First-principles data

rhombohedral Sc2SeTe2 (R-3m), freestanding sheet, 2 layers | DFT-LDA | work function φ: 5.30 eV
TaWS4, Nb substituting for Ta in a sheet, 1 in 6 | DFT (PBEsol) | work function φ: 5.86 eV
(110) CsCl-type CoSi surface, 7.8 Å film | DFT (PBEsol) | work function φ: 4.92 eV [experimental value: CoSi (P213): work function = 4.87 eV (polycrystal)]
trigonal LaGaTe3 (P3m1), freestanding sheet, 1 layer | vdW-DF2 (remark: doubtful) | work function φ: 4.85 eV
hexagonal TaSe2 (P63/mmc), freestanding sheet, 5 layers | DFT-LDA | work function φ: 5.71 eV [experimental value: TaSe2 (P63/mmc): work function = 5.5 eV (film, 4 layers, in-situ ultraviolet photoemission)]
(001) epsilon-FeSi surface, 6.6 Å film | HSE06 hybrid DFT (remark: doubtful) | work function φ: 4.19 eV
(001) monoclinic Co2Al5 surface (C2/m), 17.8 Å film | DFT-LDA | work function φ: 4.27 eV
(10-10) hexagonal NbC surface (P63/mmc), 10.7 Å film | DFT (PBE) | work function φ: 3.54 eV [experimental value: NbC (Fm-3m): work function = 3.8 eV]
(001) tetragonal SeS surface (P4/mmm), 8.2 Å film | vdW-DF2 | work function φ: 5.27 eV
(10-10) hexagonal PdNiSi surface (P-62m), 21.1 Å film | DFT (PBEsol) | work function φ: 4.82 eV
(101) tetragonal Th2Al surface (I4/mcm), 9.0 Å film | r²SCAN+SOC | work function φ: 3.22 eV
(111) cubic MgZr3 surface (Pm-3m), 5.1 Å film | DFT (PBE) | work function φ: 3.96 eV
(11-20) rhombohedral ordered PbSe0.5Te0.5 surface (R-3m), 6.8 Å film | DFT (PBEsol) | work function φ: 4.39 eV
RuAl2 (I4/mmm), (100) surface, 6.2 Å film | r2SCAN meta-GGA | work function φ: 4.20 eV
(110) tetragonal Ti2CN surface (P4/mmm), 10.7 Å film | DFT (PBE) | work function φ: 3.44 eV
RhCo4Ni2 (R3m), (11-20) surface, 3.8 Å film | DFT (PBE) | work function φ: 4.42 eV
(11-20) rhombohedral NiAgAl2 surface (R3m), 5.7 Å film | DFT (PBE) | work function φ: 4.33 eV
Au, (110) slab, about 9 Å thick, with Ag for the outermost Au | DFT (PBEsol) | work function φ: 4.36 eV
(110) orthorhombic NiSi surface (Pmmn), 8.8 Å film | DFT (PBEsol) | work function φ: 4.86 eV [experimental value: NiSi (Pnma): work function = 4.84 eV (approximate value)]
Zr2Sn2S4Te3Se, sheet | revPBE (remark: doubtful) | work function φ: 5.13 eV
(10-10) hexagonal AuZnGa surface (P-62m), 12.5 Å film | DFT (PBEsol) | work function φ: 4.67 eV
(0001) δ-Ni2Al3 surface (P-3m1), 14.8 Å film | DFT-LDA | work function φ: 4.34 eV
(010) orthorhombic ordered W0.5Mo0.5Ge0.5Si1.5 surface (Amm2), 9.2 Å film | PW91 | work function φ: 4.36 eV
(100) tetragonal LiFeAs surface (P4/nmm), 7.6 Å film | revPBE | work function φ: 3.76 eV
(001) β-Ag2Te surface (P21/c), 11.4 Å film | DFT (PBEsol) | work function φ: 4.19 eV
(100) orthorhombic Si5C surface (Imm2), 5.3 Å film | DFT (PBE) | work function φ: 5.11 eV
PdPt, (101) slab, about 11 Å thick ({111} on the underlying cubic axes) | RPBE | work function φ: 5.23 eV
(11-20) rhombohedral CoMnN2 surface (R3m), 7.4 Å film | DFT (PBEsol) (remark: doubtful) | work function φ: 5.26 eV
ZrTiSi2 (Pmc21), (010) surface, 10.4 Å film | DFT (PBE) | work function φ: 3.75 eV
(100) monoclinic Hf3Zr2TiN6 surface (C2/m), 9.5 Å film | DFT (PBE) | work function φ: 2.98 eV
(110) orthorhombic IrRh surface (Pmmm), 6.7 Å film | DFT (PBE) | work function φ: 5.23 eV
NbSiAs, (100) slab, about 10 Å thick, with N for the outermost As | r2SCAN meta-GGA | work function φ: 4.46 eV